{"formula": "KY2CuS4", "sg": "Cmcm", "case": "Cl_S defect (next to 4 Y), on 1 of 16 sublattice sites", "xc": "DFT-PBEsol", "lattice constant a [Å]": 3.901, "b lattice parameter [Å]": 13.25, "cell parameter along the c axis [Å]": 13.53, "mean dopant-site bond length (CN = 4) [Å]": 2.862, "ΔV_atom/V_atom [%]": -0.385}
{"formula": "GeSi5", "sg": "P3m1", "case": "Sb_Ge defect (site 2 of 2), on 1 of 6 sublattice sites", "xc": "DFT-PBE", "lattice constant a [Å]": 3.902, "cell parameter along the c axis [Å]": 19.29, "mean dopant-site bond length (CN = 4) [Å]": 2.591, "ΔV_atom/V_atom [%]": 1.470}
{"formula": "Li2MnN2", "sg": "P-3m1", "xc": "DFT-r2SCAN", "lattice constant a [Å]": 3.000, "cell parameter along the c axis [Å]": 5.303}
{"formula": "ordered Hf0.5Ti0.5N", "sg": "P4/mmm", "xc": "DFT-PBEsol", "lattice constant a [Å]": 3.096, "cell parameter along the c axis [Å]": 4.361}
{"formula": "Cd3In", "sg": "Immm", "xc": "DFT-PBEsol", "lattice constant a [Å]": 2.909, "b lattice parameter [Å]": 5.526, "cell parameter along the c axis [Å]": 11.09, "ρ [g/cm3]": 8.423, "average nearest-neighbor distance [Å]": 2.909, "separation of the closest pair of atoms [Å]": 2.909}
{"formula": "Si2CGe", "sg": "P3m1", "xc": "DFT-PBE", "lattice constant a [Å]": 3.462, "cell parameter along the c axis [Å]": 5.955}
{"formula": "double perovskite Ba2CaOsO6", "xc": "DFT-PBE", "lattice constant a [Å]": 8.441, "experiment": "a = 8.362 Å (B-site ordered cubic double perovskite, powder, 280 K, Rietveld refinement)"}
{"formula": "PtTe", "sg": "R-3m", "xc": "DFT-PBE", "lattice constant a [Å]": 4.004, "cell parameter along the c axis [Å]": 20.51, "experiment": "a = 3.958, c = 19.819 Å (295 K, powder X-ray diffraction)"}